Simulation summary

Within PW91, a 2D form of Bi₂Sb₄Te₉ (biaxially strained in plane by +2%) is found to have a mean electron effective mass of 0.09 electron masses.
LiNaTa₂O₆ in R3 was studied in PBE, where its mean electron effective mass equals 0.91 electron masses.
Within MS2, a 2D form of MoSe₂ is found to have a calculated band gap of 1.53 eV.
Within PBE, ZnFeC2O6 in R-3 is found to have a density of 4.059 g/cm³, a mean distance to the nearest neighbour of 1.466 Å, a lattice constant a of 4.720 Å, a lattice constant c of 15.34 Å and a mean distance from the Zn site to its 6 nearest neighbours of 2.145 Å.
Within PBEsol, MoSeTe in P6̄m2 is found to have a mean electron effective mass of 0.71 electron masses.
Within r²SCAN, In₂AlSb₃ in C222₁ is found to have a volume of 33.2 Å³ per atom.
Within PBEsol, ordered Ge₁.₅Si₁.₅N₄ in R3 (ε_[0001] = -3.6%, uniaxial) is found to have a lattice constant a of 9.443 Å, a lattice constant c of 5.549 Å, a density of 4.815 g/cm³, a mean distance to the nearest neighbour of 1.756 Å, a shortest distance from Ge to its first shell of neighbours of 1.808 Å and a longest distance from Ge to its first shell of neighbours of 1.839 Å.
Within r2SCAN+D3(BJ), Na₂Ga₂Se₃Te in P3m1 is found to have a density of states within about 0.4 eV of the Fermi level of 0.584 states/eV per atom.
wurtzite CuI in P63mc (+1.6% uniaxial strain along [0001], other dimensions held) was studied in PBE, where its lowest optical phonon at the zone centre (negative if imaginary) equals 41.73 cm⁻¹.
Mg2GeHfO6 in Cc was studied in MS2, where its calculated smallest direct gap equals 3.614 eV.
Within GW (G₀W₀@LDA), wurtzite LiCl is found to have a calculated smallest direct gap of 8.809 eV. As measured, LiCl (rock salt, Fm-3m) has a band gap of 9.4 eV (mostly low-temperature values).
Within LDA, ScYAl2O6 in P-3m1 is found to have a mean electron effective mass of 0.43 electron masses.
Cu2As2O7 in C2 was studied in SevenNet-l3i5 (machine-learned potential) (remark: not the ground state), where its formation energy equals -0.90 eV per atom.
Within PW91, Mn₆IrCoN₂ in Fm3̄m (remark: doubtful: it includes the strain energy of another functional's geometry) is found to have a formation energy of -0.21 eV per atom.
Within MACE-MPA-0 (machine-learned potential), ordered Hf₀.₄Zr₀.₆O₂ in I4/mmm (remark: without LO-TO splitting) is found to have a highest zone-center phonon frequency of 690 cm⁻¹.
Co9S8 in Fm-3m (-1% biaxial strain in the (001) plane) was studied in PET-OMAD-S (machine-learned potential), where its volume equals 13.0 Å³ per atom. Experimentally, unstrained Co9S8 (Fm-3m) has a volume of 14.39 Å³/atom (diffraction).
Within GW (G₀W₀@PBE), LiI in P63mc (-1.2% biaxial strain in the (0001) plane) is found to have a calculated smallest direct gap of 6.462 eV. When LiI (P63mc) is measured, the optical gap is 6.12 eV (film, exciton spectrum).
WGeSiO6 in P2 was studied in rev-vdW-DF2, where its lattice constant a equals 5.385 Å, its lattice constant b equals 4.998 Å, its lattice constant c equals 5.811 Å, its density equals 4.160 g/cm³, its mean distance to the nearest neighbour equals 1.694 Å and its β of the conventional cell equals 103.8 °.
Within MACE-MPA-0 (machine-learned potential), ordered Si₃.₅Ge₁.₅C₂ in Imm2 (ε_biax = -1.5% in the (001) plane) (remark: doubtful: it relaxed to a cell whose proportions differ from the given one's by over 8%) is found to have a volume of 14.0 Å³ per atom.
Within PBEsol, ordered Hf₀.₂₅Ti₀.₇₅N in Pm3̄m is found to have a volume of 9.9 Å³ per atom.
Within PBEsol, WCr₃O₈ in Cmmm (+1.6% (001) biaxial strain, out-of-plane dimension fixed) is found to have a mean distance to the nearest neighbour of 1.925 Å, a shortest distance from Cr to its first shell of neighbours of 1.908 Å and a longest distance from Cr to its first shell of neighbours of 1.989 Å.
Within SevenNet-l3i5 (machine-learned potential), a 2D form of ordered In₀.₃₇₅Ga₀.₆₂₅Se (biaxially strained in plane by +1%) is found to have an energy relative to the unstrained cell of 1.544 meV/atom and a mean in-plane stress, positive in tension of 0.729 N/m.
Within PBEsol, 2H-BaCoO₃ in P6₃/mmc is found to have a lattice constant a of 5.626 Å, a lattice constant c of 4.703 Å, a density of 6.293 g/cm³ and a mean distance to the nearest neighbour of 2.057 Å. Experiment gives it a = 5.652, c = 4.763 Å (hexagonal) and a density of 6.1 g/cm³ (BaNiO3 type).
Within PBEsol, HfSiO₄ in R3̄m is found to have a volume of 9.2 Å³ per atom. When HfSiO4 (I41/amd) is measured, the volume is 10.73 Å³/atom (diffraction).